Al2CoCu [P4/mmm], [110] axis strained uniaxially by +2.4%; DFT (LDA) (remark: without LO-TO splitting); ω_max(Γ): 390 1/cm
Cs2SnPbCl6 [P4/mmm]; DFT (PBEsol); directionally averaged hole effective mass (harmonic mean): 0.108 mₑ
In4Se3S [P3m1]; DFT (LDA); compression modulus: 31 GPa
zinc metagermanate (ZnGeO3) [C2/m]; DFT (PBEsol); ΔE_f: -1.62 eV atom⁻¹
γ-alane, [100] axis strained uniaxially by +1%; vdW-DF; volume: 10.2 A^3/atom; vs measured: unstrained AlH3 (Pnnm): volume 9.52 Å³/atom (293 K, diffraction)
Sn [Pm-3m]; DFT (PBE); density of states within about 0.4 eV of the Fermi energy: 0.586 states/eV per atom
MgZnO2 [Cm]; HSE06@PBE; calculated band gap: 3.60 eV; vs measured: MgZnO2 (alloy, P63mc): band gap 4.5 eV (film)
CuP2BiSe6 [P-31c]; hybrid DFT (HSE06); calculated band gap: 1.57 eV; vs measured: band gap 1.2 eV (powder, 295 K, diffuse reflectance)
NiCuSe2S2 [P2/m]; DFT (PBEsol); a: 4.794 Å; length of lattice vector b: 3.639 Å; lattice parameter c: 5.739 Å; D_calc: 5.710 g/cm³; average nearest-neighbour interatomic distance: 2.282 Å; β (conventional cell): 90.51 °
Ge5Si [Imm2], -0.75% (001) biaxial strain; DFT (LDA); calculated minimum direct band gap: 0.907 eV
BaFe2Al2O7 [C2/c]; PBE+U; total magnetic moment per atom: 0.00 μB/atom
lithium sulfide (Li2S) [Fm-3m], cell parameters taken from Li2Se; DFT (PBEsol); average nearest-neighbour interatomic distance: 2.575 Å; average nearest-neighbor distance at the 8-coordinate S site: 2.575 Å
Fe2PtNi [R-3m]; DFT (PBEsol) (remark: doubtful); density of states within about 0.2 eV of the Fermi energy: 0.884 states/eV per atom; near-E_F spin polarization: -60.38 %
TaNbS5 [Pmm2]; DFT (PBE) (remark: doubtful: it relaxed to a cell whose proportions differ from the given one's by over 8%); volume: 30.4 A^3/atom
stannite CZTSe; SevenNet-l3i5 (machine-learned potential); volume: 23.9 A^3/atom; vs measured: volume 22.93 Å³/atom (diffraction)
NaBaZrBiO6 [F-43m]; DFT (LDA); electron band mass: 0.35 mₑ
WMoO6 [Amm2], [010] axis strained uniaxially by +3%; DFT (PBE) (remark: doubtful); ε(0): 38.7
HfPd5 [F-43m]; revPBE; density of states within about 0.2 eV of the Fermi energy: 0.706 states/eV per atom
InAlN2 [P3m1], under 15 GPa pressure; DFT (PBEsol); volumetric change: -7.600 %
GaAlN2 [P3m1]; DFT (PBE); wavenumber of the lowest-lying optical phonon at the Brillouin zone centre (negative if imaginary): 180.0 1/cm
LiVS3 [R3c]; PET-MAD-S 1.6 (machine-learned potential); second-order elastic constant C11: 82.37 GPa; second-order elastic constant C12: 26.43 GPa; second-order elastic constant C13: 24.00 GPa; second-order elastic constant C33: 73.24 GPa; second-order elastic constant C44: -5.91 GPa
Mn2SeTe [P4mm]; MACE-MPA-0 (machine-learned potential) (remark: doubtful: it includes the strain energy of another functional's geometry); ΔE_f: -0.22 eV atom⁻¹
RhPtCuAl [F-43m], at 9 GPa; DFT (PBEsol); a: 5.961 Å; D_calc: 12.18 g/cm³; average nearest-neighbour interatomic distance: 2.581 Å; min. Pt–1NN distance: 2.581 Å; largest Pt–ligand distance in the first coordination shell: 2.581 Å; volumetric change: -3.925 %
Li2MgZrO4 [I-4m2], [001] axis strained uniaxially by +1.6%; optB86b-vdW; E_strained − E_unstrained: 0.557 meV atom⁻¹; σ (uniaxial, tension positive): 1.510 GPa